First-principles data

| formula | symmetry | system | functional | remark | result | expt. |
|---|---|---|---|---|---|---|
| wurtzite GaAs | P63mc, no. 186 | uniaxially strained by +1.2% along [0001] | DFT (PBEsol) | - | average volume per atom 22.8 Å^3/atom | unstrained GaAs (F-43m): volume 22.59 Å³/atom (diffraction) |
| cristobalite-type BPO4 | I-4, no. 82 | uniaxially strained by -1.5% along [110] | r2SCAN meta-GGA | - | minimum optical phonon frequency ω_min at the Γ point (imaginary modes negative) 240.5 cm-1; relative permittivity εr (electronic contribution, averaged over directions) 2.544; long-wavelength index of refraction (isotropic average) 1.595 | unstrained BPO4 (high-cristobalite type, I-4): refractive index 1.597 (at 589 nm, mean index); unstrained BPO4 (tetragonal I-4): electronic permittivity 2.7 (single crystal, in the basal plane, 300 K, FTIR reflectivity) |
| AlSnGe2 | Pmm2, no. 25 | - | DFT (PBE) | - | electronic DOS in a window of about ±0.2 eV centered on the Fermi energy 0.391 states/eV per atom; average Fermi velocity 9.579 10⁵ m/s | - |
| InScS2Te | Imm2, no. 44 | - | DFT (PBEsol) | - | average volume per atom 30.7 Å^3/atom | - |
| PtRu3 | Pm-3m, no. 221 | - | r2SCAN meta-GGA | - | average volume per atom 14.0 Å^3/atom | - |
| SnHfO4 | Cm, no. 8 | - | DFT (PBEsol) | - | computed E_gap 2.60 eV | - |
| ordered Cd0.5Hg0.5S | P-4m2, no. 115 | - | DFT (PBE) | - | computed Eg (direct) 0.303 eV | - |
| Al3Sc2YN6 | P3m1, no. 156 | - | PET-OMAD-S (machine-learned potential) | without LO-TO splitting | maximum zone-center phonon frequency (no LO-TO splitting) 723 cm-1 | - |
| B2 ZnTi | Pm-3m, no. 221 | orthorhombic Pmma input geometry | PW91 | - | electronic DOS in a window of about ±0.4 eV centered on the Fermi energy 0.762 states/eV per atom; relative energy E_rel vs. the CsCl-type polymorph -0.38 meV atom⁻¹ | - |
| BaSrHf2O6 | P4/mmm | - | PET-OMAD-S (machine-learned potential) | - | bulk modulus B 164 GPa | - |
| MoTe2 | - | 2D sheet | PW91 | - | computed E_gap 1.24 eV | - |
| FeMo3N4 | P2/m, no. 10 | +3% axial strain along [010] at fixed cross-section | DFT (PBE) | - | mean nearest-neighbour (NN) spacing 2.145 angstrom; minimum first-shell distance around N 2.134 angstrom; maximum distance from N to its first-shell neighbors 2.205 angstrom | - |
| NiFeB2 | Pmc21, no. 26 | uniaxially strained by -0.75% along [100] | DFT (PBE) | - | maximum distance from Ni to its first-shell neighbors 2.169 angstrom; average lateral strain 0.261 % | - |
| SnGeSb4Te8 | C2/m | - | HSE06@PBE | doubtful: the step to a band edge, which was taken from another method's bands, may not hold here | computed Eg (direct) 0.345 eV | - |
| PtCo3Fe4 | P4/mmm, no. 123 | +1% biaxial strain parallel to (100) | EAM (force field) | - | average volume per atom 11.5 Å^3/atom | - |
| ErP2 | P6/mmm, no. 191 | - | DFT-LDA | - | electronic DOS in a window of about ±0.2 eV centered on the Fermi energy 4.408 states/eV per atom; average Fermi velocity 0.767 10⁵ m/s; spin polarisation in the vicinity of the Fermi level -90.49 %; maximum site-projected spin moment 2.357 μ_B | - |